When BClBrI [P21/m] (+0.5% biaxial strain in the (010) plane) is calculated with GW (G₀W₀@HSE06), the computed lowest direct band-gap energy E_dir is 6.790 eV.
We ran GGA-PBEsol on the yttrium palladium germanide YPd₂Ge₂ [No. 129] (remark: without LO-TO splitting) and found that its top zone-centre optical mode is 262 cm⁻¹.
We ran DFT-LDA on Sc₃CoPt₂ intermetallic [No. 123] and found that its atomic volume is 15.9 A^3/atom.
When TiTa5Ge3 [R3] (+1.6% biaxial strain in the (0001) plane) is calculated with r²SCAN, the atomic volume is 18.2 A^3/atom.
When LuTaN2 [P63/mmc] is calculated with GGA-PBEsol, the bulk modulus is 278 GPa.
We ran DFT-LDA on Al₆NP₄As [No. 156] and found that its computed lowest direct band-gap energy E_dir is 0.250 eV.
We ran r²SCAN on chalcopyrite MgSiAs₂ (biaxially strained by -4.5% in the (100) plane, cell otherwise fixed) and found that its computed lowest direct band-gap energy E_dir is 1.224 eV. When unstrained MgSiAs2 (I-42d) is measured, the band gap is 1.83 eV.
When Ag₇Cd intermetallic [No. 69] is calculated with GGA-PBEsol, the bulk modulus is 114 GPa.
When the chromium bismuth oxide CrBiO₃ [No. 221] is calculated with DFT-LDA (remark: not the ground state; doubtful: it includes the strain energy of another functional's geometry), the heat of formation is -1.80 eV per atom.
We ran PET-OMAD-S (machine-learned potential) on the magnesium titanium oxide MgTi₂O₄ [No. 63] (-3% (001) biaxial strain) and found that its atomic volume is 9.3 A^3/atom.
We ran r²SCAN on Na5InF8 [R-3m] and found that its heat of formation is -2.94 eV per atom.
When Cs₃Au₂Cl₃IBr [No. 119] is calculated with GGA-PBEsol, the electron effective mass m* is 0.19 m0.
We ran GGA-PBEsol on Fe₃Co₃Pd₂ intermetallic [No. 99] (under 9 GPa pressure) and found that its density of states within about 0.2 eV of the Fermi energy is 0.689 states/eV per atom, its spin polarization ratio near the Fermi energy is -54.21 % and its maximum spin magnetic moment on a single atom is 2.797 Bohr magnetons.
When LaNi₂AsN [No. 63] is calculated with PET-OMat-S (machine-learned potential), the atomic volume is 14.8 A^3/atom.
We ran GGA-PBEsol on the tantalum zirconium titanium nitride TaZr₂TiN₂ [No. 38] and found that its density of states within about 0.2 eV of the Fermi energy is 0.438 states/eV per atom.
We ran r²SCAN on RbUO₃Cl [No. 11] and found that its lowest zone-center optical phonon frequency (negative if imaginary) is 38.59 cm⁻¹, its mean high-frequency relative permittivity is 3.321 and its static refractive index n(0) averaged over directions is 1.822.